With DFT-r2SCAN, we obtain for V5Se2S2 [C2/m] ((001) biaxial strain, ε = +3.6%) a length of lattice vector a of 13.16 Å, a lattice parameter b of 3.362 Å, a cell parameter along the c axis of 8.885 Å, a crystal density of 5.634 g/cm3, a ⟨dNN⟩ of 2.433 Å and a minimum first-shell coordination distance d_min of S of 2.376 Å. Calculations on InSb [Cmcm] (at 1 GPa) with DFT-r2SCAN yield a length of lattice vector a of 6.047 Å, a lattice parameter b of 6.139 Å, a cell parameter along the c axis of 18.15 Å, a crystal density of 6.997 g/cm3, a ⟨dNN⟩ of 2.959 Å and a minimum first-shell coordination distance d_min of Sb of 2.850 Å. Experimentally, InSb (cubic, F-43m) at ambient pressure has a density of 5.789 g/cm³ (single crystal, 298 K). With r²SCAN+rVV10, we obtain for Zr2PtS6 [P-3m1] a length of lattice vector a of 3.625 Å, a cell parameter along the c axis of 16.90 Å, a crystal density of 4.921 g/cm3 and a ⟨dNN⟩ of 2.506 Å. With DFT-PBEsol, we obtain for La2BiO2 [I4/mmm] a length of lattice vector a of 4.031 Å, a cell parameter along the c axis of 14.05 Å, a crystal density of 7.549 g/cm3 and a ⟨dNN⟩ of 2.613 Å. As measured, La2BiO2 (I4/mmm) has a = 4.084 Å (powder). Calculations on C7H8Se [P21] with r²SCAN+D3(BJ) yield a length of lattice vector a of 5.518 Å, a lattice parameter b of 4.817 Å, a cell parameter along the c axis of 12.86 Å, a crystal density of 1.678 g/cm3, a ⟨dNN⟩ of 1.153 Å and an angle β between the conventional lattice vectors a and c of 97.84 °. Calculations on Mg3Sn2S2Te3 [R3m] with DFT-r2SCAN yield a length of lattice vector a of 4.125 Å, a cell parameter along the c axis of 51.68 Å, a crystal density of 4.954 g/cm3 and a ⟨dNN⟩ of 2.861 Å. With DFT-r2SCAN, we obtain for Ag2CuIn4 [C2/m] (pressurized to 1 GPa) a length of lattice vector a of 12.44 Å, a lattice parameter b of 4.341 Å, a cell parameter along the c axis of 5.735 Å, a crystal density of 8.397 g/cm3, a ⟨dNN⟩ of 2.675 Å and a minimum first-shell coordination distance d_min of Cu of 2.637 Å. Calculations on K2TaBr6 [Fm-3m] with DFT-r2SCAN yield a length of lattice vector a of 10.48 Å, a crystal density of 4.261 g/cm3, a ⟨dNN⟩ of 2.814 Å, a minimum first-shell coordination distance d_min of K of 3.706 Å and a longest K bond length in the first coordination shell of 3.706 Å. Calculations on AlBN2 [Pmm2] (at 6 GPa) with r²SCAN+rVV10 yield a length of lattice vector a of 2.731 Å, a lattice parameter b of 5.657 Å, a cell parameter along the c axis of 4.981 Å, a crystal density of 2.840 g/cm3, a ⟨dNN⟩ of 1.527 Å and a minimum first-shell coordination distance d_min of Al of 1.717 Å. With DFT-r2SCAN, we obtain for Ni5GeSi [P4/mmm] a length of lattice vector a of 3.620 Å, a cell parameter along the c axis of 6.134 Å, a crystal density of 8.143 g/cm3 and a ⟨dNN⟩ of 2.327 Å. With DFT-r2SCAN, we obtain for RhNi2Cu5 [C2/m] a length of lattice vector a of 8.090 Å, a lattice parameter b of 3.566 Å, a cell parameter along the c axis of 7.140 Å, a crystal density of 9.670 g/cm3, a ⟨dNN⟩ of 2.500 Å and an angle β between the conventional lattice vectors a and c of 116.2 °. Calculations on Gd3Sn7 [Cmmm] with DFT-PBEsol yield a length of lattice vector a of 4.368 Å, a lattice parameter b of 26.28 Å, a cell parameter along the c axis of 4.416 Å, a crystal density of 8.534 g/cm3 and a ⟨dNN⟩ of 3.090 Å. Experiment gives it a = 4.46, b = 26.516, c = 4.382 Å (diffraction, on the paper's own axes). With DFT-HSE06, we obtain for In2Al4As5Sb [P3m1] ((0001) biaxial strain, ε = +1%) a length of lattice vector a of 4.201 Å, a cell parameter along the c axis of 20.47 Å, a crystal density of 4.425 g/cm3, a ⟨dNN⟩ of 2.518 Å, a minimum first-shell coordination distance d_min of As of 2.461 Å and a longest As bond length in the first coordination shell of 2.650 Å. Calculations on Mg2CdHgTe4 [I-4] ((001) biaxial strain, ε = -3%) with DFT-HSE06 yield a length of lattice vector a of 6.306 Å, a cell parameter along the c axis of 13.55 Å, a crystal density of 5.375 g/cm3, a ⟨dNN⟩ of 2.786 Å, a minimum first-shell coordination distance d_min of Mg of 2.773 Å and a longest Mg bond length in the first coordination shell of 2.774 Å. Calculations on Au2SnSb2 [R-3m] ((0001) biaxial strain, ε = -1.5%) with DFT-r2SCAN yield a length of lattice vector a of 4.083 Å, a cell parameter along the c axis of 24.90 Å, a crystal density of 10.48 g/cm3, a ⟨dNN⟩ of 2.847 Å, a minimum first-shell coordination distance d_min of Sb of 2.853 Å and a longest Sb bond length in the first coordination shell of 3.031 Å. With r²SCAN+D3(BJ), we obtain for 4Hc-TaSe2 a length of lattice vector a of 3.450 Å, a cell parameter along the c axis of 25.68 Å, a crystal density of 8.503 g/cm3, a ⟨dNN⟩ of 2.593 Å, a minimum first-shell coordination distance d_min of Ta of 2.591 Å and a longest Ta bond length in the first coordination shell of 2.596 Å. As measured, it has a = 3.436, c = 25.532 Å (4Hc). As measured, TaSe2 (α) has a density of 8.6 g/cm³.